Computed values

Crystal; Space group; Method; Remark; Result; experiment
rhombohedral Sr₃Ca₃GeS₈; R3̄m; SevenNet-0 (machine-learned potential); -; volume 26.1 Å³ per atom; -
tetragonal Rb; I4/mmm; MACE-MPA-0 (machine-learned potential); doubtful; volume 88.4 Å³ per atom; Rb (Im-3m): volume = 88.37 Å³/atom (77 K, diffraction)
PdAuIn4; P4/mmm; mBEEF; -; density of states within about 0.2 eV of the Fermi level 0.326 states/eV per atom; -
trigonal Y₃Te₂Se; P3̄m1; AM05; -; formation energy -1.49 eV per atom; -